Simulation summary

We ran DFT-HSE06 on the (100) surface of Ni4Co4Mn (I4/mmm) (thickness t = 11.1 Å) and found that its computed band gap is 0.00 eV. When V_Li^{0} (6-fold site) in NiLi2O6I (R3) (40 atoms/cell) is calculated with DFT-r2SCAN, the mean outward displacement of first-shell atoms from the defect site is 0.069 Å and the maximum host-atom displacement is 0.100 Å. We ran DFT-r2SCAN on the (0001) surface of niobium digermanide (NbGe2) (P6_422) (thickness t = 11.3 Å) and found that its D(E) averaged from about 0.2 eV below to about 0.2 eV above E_F is 0.683 states/eV per atom. When PdCs2H4 (P4_2/mnm) is calculated with DFT-PBEsol, the elastic stiffness constant C44 is 3.96 GPa, the Poisson's ratio from the Hill-averaged bulk and shear moduli is 0.327, the longitudinal sound speed in the polycrystalline material is 2.282 km s⁻¹, the transverse sound velocity v_t of the polycrystalline aggregate is 1.158 km s⁻¹ and the elastic-constant Debye temperature T_D is 135.5 K. We ran DFT-HSE06 on Sr2CuSi2O7 (P-421m) and found that its G_VRH is 44.31 GPa, its VRH Young's modulus is 115.0 GPa, its elastic stiffness constant C11 is 172.7 GPa, its elastic stiffness constant C12 is 77.15 GPa, its elastic stiffness constant C13 is 55.42 GPa and its elastic stiffness constant C33 is 138.8 GPa. We ran DFT-PBEsol on orthorhombic NiGe (Pnma) and found that its lattice parameter a is 5.320 Å, its lattice parameter b is 3.442 Å, its lattice constant c is 5.734 Å, its density is 8.308 g/cm^3, its mean distance to the closest neighbouring atom is 2.324 Å and its shortest interatomic distance is 2.324 Å. Experimentally, it has a = 5.4, b = 3.45, c = 5.85 Å (powder, X-ray diffraction, on the paper's own axes). When the (110) surface of ZnAgMn (P4/nmm) (thickness t = 5.9 Å) is calculated with DFT-HSE06 (remark: doubtful: it includes the strain energy of another functional's geometry), the E_surf is 1.41 J m⁻². When the (10-10) surface of AuPd2Sc3Mg3 (P-62m) (thickness t = 6.2 Å) is calculated with TM (remark: doubtful: it includes the strain energy of another functional's geometry), the E_surf is 1.48 J m⁻². When ordered In0.5Al0.5S (Pnma) is calculated with r2SCAN+rVV10, the orientationally averaged effective hole mass (harmonic average) is 0.446 mₑ. We ran WC on S_N (site 1 of 4) in Ti5HfN4O6 (Cm) (substituted fraction x = 1/12) (remark: doubtful: it includes the strain energy of another functional's geometry) and found that its energy of substitution is 1.40 eV. We ran DFT-PBEsol on HgZnCdMgS4 (I-4) and found that its longitudinal sound speed in the polycrystalline material is 4.353 km s⁻¹, its transverse sound velocity v_t of the polycrystalline aggregate is 2.060 km s⁻¹ and its elastic-constant Debye temperature T_D is 243.2 K. We ran MS-B86bl on Ga_Rh^{0} in GaRhMg2 (P6_3/mmc) (32 atoms/cell) and found that its D(E) averaged from about 0.4 eV below to about 0.4 eV above E_F is 0.422 states/eV per atom. When a neutral Te vacancy (site 4 of 5) in Ge2BiInTe5 (P3m1) (36-atom cell) is calculated with DFT (LDA), the D(E) averaged from about 0.4 eV below to about 0.4 eV above E_F is 0.330 states/eV per atom. We ran DFT-PBEsol on the (101) surface of ZnNb4Si (P4/mcc) (thickness t = 3.9 Å) and found that its E_surf is 2.35 J m⁻². We ran SevenNet-l3i5 (machine-learned potential) on RhGaO4 (I41md) and found that its atomic volume is 10.6 Å3/atom. When Ti4Mo3 (R-3m) is calculated with DFT-r2SCAN, the atomic volume is 16.1 Å3/atom.